At the DFT-PBEsol level, BiNb2Te3 (#164) (lattice fixed to that of BiSb2Te3) (remark: doubtful: a control may not isolate what it is meant to, or may not be quite as described) shows a density of states within about 0.4 eV of the Fermi level of 0.565 states/eV per atom.
According to DFT-r2SCAN, TaPtSi (#62) (biaxial ε_∥ = +1.5%, (001) plane) has a density of states within about 0.4 eV of the Fermi level of 0.474 states/eV per atom, an energy relative to the unstrained cell of 7.311 meV/atom and a mean in-plane stress, positive in tension of 5.174 GPa.
At the DFT-PBEsol level, Tl3AgH4 (#44) (remark: without LO-TO splitting) shows a top optical phonon of 1211 cm-1.
According to DFT (LDA), AlI2Br (#12) has a volume of 37 Å³/atom.
According to MACE-MPA-0 (machine-learned potential), TiMo2CrN4 (#156) has an energy of formation of -0.7 eV/atom.
At the DFT-r2SCAN level, Sn4PbHgSe6 (C2/m) shows a reflectance at 589 nm of 54.54 %, a refractive index at 589 nm of 4.937, an extinction coefficient at 589 nm of 2.862, a refractive index at 193 nm of 0.936 and an extinction coefficient at 193 nm of 1.538.
At the DFT-PBEsol level, Cd2Sn2HgTe5 (#2) (P-1-ordered, unlike-pair fraction 44%) shows a density of states within about 0.4 eV of the Fermi level of 0.273 states/eV per atom and an energy relative to the C2/m order of -0.871 meV/atom.
According to DFT-HSE06, Cs2RbIrF6 (#87) (remark: doubtful: it includes the strain energy of another functional's geometry) has an energy of formation of -2.4 eV/atom.
According to HISS, VW4S6Se4 (#156) has a largest spin moment on one atom of 1.745 μB.
At the DFT-HSE06 level, CdHgZn4Se6 (#156) (remark: doubtful: it includes the strain energy of another functional's geometry) shows an energy of formation of -0.7 eV/atom.
According to HSE03, V3Co (Pm-3n) (remark: doubtful: the average over energy may be far from the value at the Fermi level itself, and can even change the other way) has a density of states within about 0.2 eV of the Fermi level of 0.401 states/eV per atom.
At the PET-OMAD-S (machine-learned potential) level, ScAl4N5 (Imm2) shows a bulk modulus of 182 GPa.
When C4H5N3O5 (P-1) is measured, a = 6.302, b = 6.923, c = 8.233 Å (single crystal, 170 K, single-crystal X-ray diffraction, on the paper's own axes). According to HSE06+D3, C4H5N3O5 (#2) has a lattice constant a of 6.186 Å, a lattice constant b of 6.918 Å, a density of 1.773 g/cm³, a mean distance to the nearest neighbour of 1.136 Å, a shortest distance from O to its first shell of neighbours of 0.971 Å and a longest distance from O to its first shell of neighbours of 1.228 Å.
As measured, CsPbBr3 (Pnma) has a hole mass of 0.26 m_e (angle-resolved photoelectron spectroscopy). According to DFT-PBEsol, cubic CsPbBr3 has a hole mass (harmonic mean over directions) of 0.137 m_e.
According to N12, V3Si2C2N3 (#160) has a net moment of 0.1 μB/atom.
According to rVV10, SiF4 (#15) (biaxial ε_∥ = -1%, (001) plane) has a mean electron mass of 0.62 m_e.
According to DFT-r2SCAN, Cu2AlGaO4 (#166) has a mean electron mass of 0.57 m_e.
At the r2SCAN+D3(BJ) level, CaSn2Cu3O6 (#99) shows a density of states within about 0.4 eV of the Fermi level of 0.358 states/eV per atom.
According to DFT-PBEsol, RbAuTeSe2 (#15) has a density of 6.253 g/cm³, a mean distance to the nearest neighbour of 2.662 Å, a lattice constant a of 6.770 Å, a lattice constant b of 12.18 Å, a lattice constant c of 7.563 Å and a β of the conventional cell of 104.7 °.
According to DFT-HSE06, Na2AgTlF6 (R3) has an energy of formation of -2.1 eV/atom.
At the SCAN level, Ti6O (#163) (biaxial ε_∥ = +2%, (0001) plane) shows a density of states within about 0.4 eV of the Fermi level of 0.804 states/eV per atom.
At the DFT-r2SCAN level, PtAgCu2Al6 (P3m1) shows an energy of formation of -0.4 eV/atom.
When C7H10NO5P (P-1) at ambient pressure is measured, the volume is 9.23 Å³/atom (100 K, diffraction). At the rVV10 level, C7H10NO5P (P-1) (at 2 GPa) shows a volume of 8 Å³/atom.
According to DFT-PBEsol, Li2BaCrO4 (I-42m) has a volume of 13 Å³/atom.
At the DFT (LDA) level, C6H4N2Se (#14) (external pressure of 3 GPa) (remark: doubtful) shows a hole mass (harmonic mean over directions) of 5.071 m_e.
At the r2SCAN+D3(BJ) level, Sc2SSeTe (#6) shows a mean electron mass of 0.44 m_e.
According to N12-SX, Ti3SSe3Te2 (#156) has a calculated band gap of 0.0 eV.
According to DFT-PBEsol, K5CuSb2 (#166) has a volume of 35 Å³/atom.
According to vdW-DF-C09, CoNi5Cu4 (#123) (-2.4% strain applied along the [100] axis) has a largest spin moment on one atom of 1.611 μB.
According to r2SCAN+rVV10, C4Br2F6Te (#15) (external pressure of 3 GPa) has a volume of 15 Å³/atom.
According to DFT-PBEsol, NaLaCu2I6 (R-3) has an elastic Debye temperature of 102.5 K.
At the DFT-PBEsol level, KCrO2 (#12) shows a net moment of 0.0 μB/atom.